First-principles data

- ordered Ta0.5Nb0.5N (Pmm2), at 10 GPa: revPBE N(E) within ~0.2 eV of EF 0.057 states/eV per atom
- NbNiCuAl (P4mm): DFT-PBE enthalpy of formation -0.28 eV/atom
- YAlO3 (R32): WC me* 0.48 m₀
- Pr2CuO4 (I4/mmm): rSCAN N(E) within ~0.2 eV of EF 1.776 states/eV per atom, DOS spin polarization near EF 96.04 %, largest single-site spin moment (m_max) 1.721 Bohr magnetons [experimental value: ordered moment 0.4 μB (for Cu, neutron scattering)]
- Cu3In (Pm-3m): DFT-r2SCAN volume per atom 13.8 Å^3/atom
- ordered WS0.5Se1.5 (P2_1/m): rev-vdW-DF2 volume per atom 20.0 Å^3/atom
- MnO2 (P4_2nm), +1% uniaxial strain along [110], other dimensions held: DFT-r2SCAN hole conductivity effective mass (directional harmonic mean) 1.754 m₀, largest single-site spin moment (m_max) 2.397 Bohr magnetons, strain energy per atom 1.478 meV/atom, uniaxial normal stress (compression negative) 5.100 GPa [experimental value: unstrained MnO2 (rutile, P42/mnm): ordered moment 2.34 μB (for Mn, neutron scattering)]
- ordered Sn0.25Ge0.125Si0.625 (P-42m): DFT (LDA) (remark: doubtful: the gap is so narrow that the bands may be crossed or inverted) calculated minimum direct band gap 0.245 eV
- HfZrS4, sheet, +3% uniaxial strain in its plane, at right angles to a shortest lattice vector, other dimensions held: GLLB-SC (remark: doubtful) me* 0.53 m₀
- Si3CGe2 (Cm), +2% biaxial strain in the (010) plane: DFT-PBEsol lattice parameter a 16.18 Å, b lattice parameter 3.561 Å, c 7.508 Å, density ρ 3.822 g cm⁻³, mean nearest-neighbour distance 2.129 Å, minimum distance from Ge to its nearest neighbors 2.283 Å
- Sc5GaN6 (C2/m), +1.5% shear strain between [001] and [010]: vdW-DF2 calculated minimum direct band gap 0.581 eV
- Y2Sc4AlN7 (R3m): PET-OMat-S (machine-learned potential) Hill-averaged shear modulus GH 122.7 GPa, E_Hill 300.9 GPa, C11 351.9 GPa, C12 112.2 GPa, C13 82.36 GPa, C33 390.5 GPa
- monoclinic Ba2BiTaO6, -0.5% biaxial strain in the (100) plane: HSE06@PBE (remark: doubtful: the step to a band edge, which was taken from another method's bands, may not hold here) calculated bandgap energy 3.59 eV [experimental value: Ba2BiTaO6 (R-3): band gap 3.2 eV (film, 40 nm, optical absorption)]
- LuVO3 (Pm-3m), on the lattice of LaVO3: DFT-PBEsol (remark: doubtful) largest single-site spin moment (m_max) 0.626 Bohr magnetons [experimental value: unstrained LuVO3 (distorted perovskite, Pnma): ordered moment 1.18 μB (for V, 4.2 K, neutron diffraction)]
- A-type Sc2O3: PET-OMat-S (machine-learned potential) volume per atom 11.3 Å^3/atom [experimental value: Sc2O3 (Ia-3): volume 11.92 Å³/atom (diffraction)]
- K2Pb2CS (P3m1): DFT (LDA) enthalpy of formation 0.20 eV/atom